formula  symmetry  case  functional  remark  result  measured
Ti-Nb-Mo compound TiNbMo14  Cmmm  +1.5% uniaxial strain along [001]  PET-MAD-S 1.6 (machine-learned potential)  -  volume 16.0 Å³/atom  -
U-Ag-Al compound UAgAl  P63/mmc  -  HSE  -  magnetic moment 1.03 μB/atom  -
Mo3As  Pm-3n  -  SOGGA  -  volume 14.7 Å³/atom  -
C6H5ClN2  P-1  at 2 GPa  rVV10  without LO-TO splitting  highest zone-center phonon 3185 cm-1  -
CoNi3  P-6m2  +1% biaxial strain in the (0001) plane  r2SCAN+rVV10  -  calculated band gap 0.00 eV  -
MoSn2S4Se2  C2/m  -  r2SCAN+rVV10  -  lattice constant a 19.48 Å; lattice constant b 3.596 Å; lattice constant c 5.900 Å; density 4.980 g/cm³; mean distance to the nearest neighbour 2.536 Å; β of the conventional cell 90.78 °  -
ZrNbCN  Pmma  +1% biaxial strain in the (001) plane, other dimensions held  GGA-PBEsol  -  calculated band gap 0.00 eV  -
sodium tin trichloride  Cm  -  TASK  doubtful  hole mass (harmonic mean over directions) 1.306 m_e  -
Ta-Mo-Fe compound TaMoFe4  P-3m1  -  r²SCAN  -  magnetic moment 1.59 μB/atom  -
barium lanthanum iron oxide BaLaFe2O5  P4/mmm  spins ferromagnetic  r²SCAN  doubtful: it includes the strain energy of another functional's geometry  formation energy -2.45 eV/atom  -
ScBiH2ClI3  P3m1  -  r2SCAN+D3(BJ)  -  electron effective mass 0.89 m_e  -
Fe-Pt-Pd-Ni compound Fe5PtPdNi  Immm  -  MACE-MPA-0 (machine-learned potential)  -  bulk modulus 165 GPa  -
ordered Cd0.125Hg0.875Te  C2/m  -  GGA-PBEsol  -  shortest distance from Hg to its first shell of neighbours 2.999 Å; longest distance from Hg to its first shell of neighbours 3.042 Å  -
Pb6SiGeO2  P4/mmm  -  GGA-PBEsol  doubtful  density of states within about 0.2 eV of the Fermi level 0.193 states/eV per atom  -
alpha-Zn3P2  P42/nmc  +1.2% uniaxial strain along [001]  GGA-PBEsol  -  volume 18.0 Å³/atom  unstrained Zn3P2 (P42/nmc): volume = 18.59 Å³/atom (diffraction)
Ir-Cu compound IrCu7  P4/mmm  +3.6% shear strain between [100] and [001]  GGA-PBEsol  -  density of states within about 0.2 eV of the Fermi level 0.468 states/eV per atom; energy relative to the unstrained cell 4.787 meV/atom; shear stress 3.612 GPa  -
Mo-W-Co-Ni compound MoWCo4Ni2  Cmmm  +2.4% biaxial strain in the (010) plane, other dimensions held  v2-sregTM  -  density of states within about 0.2 eV of the Fermi level 1.198 states/eV per atom  -
molybdenum vanadium nitride Mo2VN  P63/mmc  -  SevenNet-0 (machine-learned potential)  -  shear modulus (Hill average) 37.26 GPa; Young's modulus (Hill average) 107.6 GPa; elastic constant C11 418.4 GPa; elastic constant C12 330.0 GPa; elastic constant C13 226.0 GPa; elastic constant C33 459.5 GPa  -
ordered Mg0.5Zn0.5O  C2/m  -  HSE  -  calculated band gap 3.93 eV  Mg0.5Zn0.5O (alloy): band gap = 4.5 eV (film)
scandium copper oxide Sc3CuO  Cmcm  -1% uniaxial strain along [100]  r²SCAN  -  volume 16.1 Å³/atom  -
C10H4N4S4  P21/c  at 6 GPa  DD-RSH-CAM  -  calculated smallest direct gap 2.640 eV  C10H4N4S4 (P21/c) at ambient pressure: optical gap = 2.61 eV (powder, diffuse reflectance)
C2H7ClN4O5  P21/c  at 6 GPa  r2SCAN+D3(BJ)  -  lowest optical phonon at the zone centre (negative if imaginary) 69.92 cm⁻¹  -
Co-Cu-In-Sn compound Co3CuInSn  P3m1  -  SevenNet-l3i5 (machine-learned potential)  -  lowest optical phonon at the zone centre (negative if imaginary) 94.18 cm⁻¹  -
In2GeO  I-42d  -  r²SCAN  doubtful: the average over energy may be far from the value at the Fermi level itself, and can even change the other way  density of states within about 0.2 eV of the Fermi level 0.096 states/eV per atom  -
Fe-Co compound Fe3Co2  C2/c  -  BEEF-vdW  doubtful: it includes the strain energy of another functional's geometry  formation energy 0.23 eV/atom  -
Mg3Pd4Ga2  P-3m1  -  PET-MAD-S 1.6 (machine-learned potential)  without LO-TO splitting  highest zone-center phonon 326 cm-1  -
titanium iridium silicide TiIrSi  Pnma  +1% uniaxial strain along [001]  r²SCAN  -  volume 14.6 Å³/atom  -
ordered Rb0.5K0.5N3  I422  -  evGW0@r2SCAN  -  calculated smallest direct gap 7.544 eV  -
SnPt2S3Se3  P3m1  -2.4% biaxial strain in the (0001) plane, other dimensions held  PET-OMat-S+D3(BJ) (machine-learned potential)  doubtful: it relaxed to a cell whose proportions differ from the given one's by over 8%  energy relative to the unstrained cell 15.85 meV/atom; mean in-plane stress, positive in tension -5.545 GPa  -
CuAs3O8  C2/m  -  MGGAC  doubtful: the gap is so narrow that the bands may be crossed or inverted  calculated smallest direct gap 0.133 eV  -
Ni5GeSi  P4/mmm  +2% biaxial strain in the (110) plane, other dimensions held  GGA-PBEsol  -  density of states within about 0.2 eV of the Fermi level 0.271 states/eV per atom; energy relative to the unstrained cell 12.49 meV/atom; mean in-plane stress, positive in tension 8.391 GPa  -
strontium iron oxide Sr3Fe2O5  Cmmm  -  HSE  -  magnetic moment 0.80 μB/atom  -